Calculated properties

When cubic BaSrNiWO6 in F-43m is calculated with PET-OMat-S (machine-learned potential), the mean atomic volume is 13.3 Å3/atom. We ran RPBE on LaLuO3 in P3m1 and found that its mean atomic volume is 15.3 Å3/atom. When rhombohedral CdAl4 in R-3m (+1% strain applied along the [11-20] axis) is calculated with DFT-PBEsol, the mean atomic volume is 17.4 Å3/atom. We ran PET-OMat-S (machine-learned potential) on rhombohedral ZrNb5N6 in R32 and found that its mean atomic volume is 11.1 Å3/atom. When Ti2W2AlC3 in P3m1 is calculated with PET-OMAD-S (machine-learned potential), the mean atomic volume is 11.7 Å3/atom. When tetragonal In5AlP6 in P-4m2 (P = 6 GPa) is calculated with GFN1-xTB (tight binding), the mean atomic volume is 23.8 Å3/atom. We ran CHGNet 0.3.0 (machine-learned potential) on rhombohedral HfSnO4 in R-3m and found that its mean atomic volume is 11.1 Å3/atom. We ran DFT-PBEsol on monoclinic ordered Hf0.125Ti0.875N in P2/m (biaxial ε_∥ = -1%, (100) plane) and found that its mean atomic volume is 9.5 Å3/atom. When InB3N2As2 in R3m (at 16 GPa) is calculated with DFT-r2SCAN, the mean atomic volume is 11.3 Å3/atom. We ran DFT-PBE on rhombohedral Al3B2P3Sb2 in R3m (P = 4 GPa) and found that its mean atomic volume is 19.1 Å3/atom. We ran MACE-MPA-0 (machine-learned potential) on rhombohedral Mn3SnN in R-3m (remark: doubtful) and found that its mean atomic volume is 12.5 Å3/atom. When tetragonal BaCuGaP2 in I-4m2 is calculated with DFT-PBEsol, the mean atomic volume is 19.7 Å3/atom. We ran MACE-MPA-0 (machine-learned potential) on tetragonal Li2Si2O5 in I41/a and found that its mean atomic volume is 15.4 Å3/atom. Experiment gives Li2Si2O5 (Ccc2) a volume of 11.23 Å³/atom (293 K, diffraction). We ran PET-OMat-S (machine-learned potential) on orthorhombic HfSi2O6 in C222 and found that its mean atomic volume is 17.2 Å3/atom. When hexagonal La5Sn3 in P63/mcm is calculated with PET-OMat-S (machine-learned potential), the mean atomic volume is 34.3 Å3/atom. When orthorhombic Sr2BiTaO6 in Pmm2 is calculated with DFT-PBEsol, the mean atomic volume is 16.7 Å3/atom. When juangodoyite (Na2CuC2O6) in P21/c is calculated with DFT-PBE, the mean atomic volume is 12.2 Å3/atom. In experiments on it, the volume is 11.52 Å³/atom (120 K, diffraction). We ran CHGNet 0.3.0+D3(BJ) (machine-learned potential) on Ba2TiSnO6 in Pmm2 (-1% biaxial strain in the (001) plane) and found that its mean atomic volume is 13.6 Å3/atom. We ran DFT-r2SCAN on tetragonal SrSnO3 (P = 2.5 GPa) and found that its mean atomic volume is 13.1 Å3/atom. In experiments on SrSnO3 (Pnma) at ambient pressure, the volume is 13.13 Å³/atom (diffraction). We ran DFT-PBE on HfZrO4 in P-4m2 (+1% uniaxial strain along [001]) and found that its mean atomic volume is 11.5 Å3/atom. When hexagonal Rb4PCl in P-6m2 (P = 1 GPa) is calculated with PW91, the mean atomic volume is 34.8 Å3/atom. When trigonal ZnSiN2 in P3m1 (biaxial ε_∥ = +3.6%, (0001) plane) is calculated with DFT (LDA), the mean atomic volume is 10.7 Å3/atom. When Fe7PtPd6 in P4/mmm is calculated with MACE-MPA-0 (machine-learned potential), the mean atomic volume is 14.0 Å3/atom. When PdNi3GeSi3 in Pm is calculated with SevenNet-l3i5 (machine-learned potential), the mean atomic volume is 13.3 Å3/atom. When orthorhombic ordered Ga0.8Al0.2As in Imm2 (+0.75% strain applied along the [010] axis) is calculated with DFT-PBEsol, the mean atomic volume is 23.1 Å3/atom. When trigonal GeSi5C6 in P3m1 is calculated with PET-MAD-S 1.6 (machine-learned potential), the mean atomic volume is 10.6 Å3/atom. When monoclinic ordered Cd0.6Hg0.4S0.4Te0.6 in Cm (biaxial ε_∥ = +3%, (001) plane) is calculated with PBE+D3(BJ), the mean atomic volume is 31.6 Å3/atom. When trigonal ordered Sn0.2Si0.8C in P3m1 is calculated with GFN1-xTB (tight binding), the mean atomic volume is 11.7 Å3/atom. When B2 NiSi is calculated with PET-OMat-S (machine-learned potential), the mean atomic volume is 11.2 Å3/atom. When NiSi (Pnma) is measured, the volume is 12.10 Å³/atom (diffraction). When 3C-AlN is calculated with r2SCAN+rVV10, the mean atomic volume is 10.4 Å3/atom. When AlN (P63mc) is measured, the volume is 10.43 Å³/atom (diffraction). When tetragonal ZnMnO3 in I4/mcm is calculated with DFT-PBEsol, the mean atomic volume is 9.4 Å3/atom. When Pb3Ru2S7 in C2/m (at 1 GPa) is calculated with DFT-r2SCAN, the mean atomic volume is 21.3 Å3/atom.